compound & symmetry & case & functional & remark & result & experiment \\
\hline
Co3Ni5Sn4 intermetallic & P3m1 & - & BEEF-vdW & doubtful: it includes the strain energy of another functional's geometry & formation energy -0.03 eV/atom & - \\
strontium tantalum oxide SrTa2O6 & P-31m & +2.4% isotropic strain within the (10-10) plane & GGA-PBEsol & - & volume 14.8 Å³/atom & unstrained SrTa2O6 (Pnma): volume = 13.12 Å³/atom (diffraction) \\
Hg3S5Se2Zn4 & R3m & - & MACE-MPA-0 (machine-learned potential) & - & formation energy -0.48 eV/atom & - \\
zirconium lead oxide Zr6Pb2O & P-3m1 & - & GGA-PBEsol & - & volume 19.9 Å³/atom & - \\